First-principles data

trigonal lithium metaniobate, at 6 GPa; PBEsol; min. optical phonon freq. at Γ (imag. as negative): 161.9 cm-1; average lattice thermal conductivity at room temperature: 6.140 W/mK; in-plane (⊥ c) lattice thermal conductivity at room temperature: 5.640 W/mK; c-axis κ_lat at room temperature: 7.138 W/mK; lattice thermal conductivity (κxx + κyy + κzz)/3 at room temperature with one isotope per element: 6.154 W/mK [measured: LiNbO3 (R3c) at ambient pressure: thermal conductivity = 4.6 W/(m K), thermal conductivity = 4.5 W/(m K) (single crystal, in the basal plane, 300 K), thermal conductivity = 4.4 W/(m K) (single crystal, along c, 300 K)]
Rh3Ni (space group P-6m2, no. 187); HSE06 (remark: not the ground state; doubtful); theoretical energy band gap: 0.00 eV
K2PtAs2 (space group Cmcm); MACE-MPA-0+D3(BJ) (machine-learned potential) (remark: doubtful: it relaxed to a cell whose proportions differ from the given one's by over 8%; without LO-TO splitting); highest-frequency Γ mode without LO–TO splitting: 255 cm-1
RbSnSb (space group R3m, no. 160); r2SCAN; ΔEf: -0.43 eV per atom
disilicon dinitride oxide (space group Cmc21, no. 36); r2SCAN; a-axis lattice constant: 8.885 Å; cell length b: 5.501 Å; c: 4.856 Å; crystal density: 2.804 g/cm³; mean nearest-neighbour (NN) spacing: 1.663 Å; mean bond length at the Si site for 4-fold coordination: 1.700 Å [measured: a = 8.843, b = 5.473, c = 4.835 Å (on the paper's own axes), density = 2.84 g/cm³ (sinoite)]
LiHgBiF6 (space group P3); SevenNet-l3i5 (machine-learned potential); min. optical phonon freq. at Γ (imag. as negative): 44.08 cm-1
γ-GeSe (space group P63mc); LDA (remark: without LO-TO splitting); highest-frequency Γ mode without LO–TO splitting: 259 cm-1 [measured: highest zone-centre phonon = 269 cm⁻¹ (gamma, hexagonal layered, Raman spectroscopy)]
LaZn4Pd (space group F-43m, no. 216); LDA; ΔEf: -0.32 eV per atom
MgWRh2 (space group Cmmm); HSE06; theoretical energy band gap: 0.00 eV
Ba2In6BiSb (space group Amm2); vdW-DF2; theoretical energy band gap: 0.00 eV
Na2La4Ta2S11O (space group P1, no. 1), at 6 GPa; PBEsol (remark: without LO-TO splitting); highest-frequency Γ mode without LO–TO splitting: 607 cm-1
YZr2Ni (space group P4mm, no. 99); HISS+SOC; near-Fermi-level density of states (DOS, window half-width ≈ 0.2 eV): 0.478 states/eV per atom; Fermi velocity averaged over the Fermi surface: 4.426 10⁵ m/s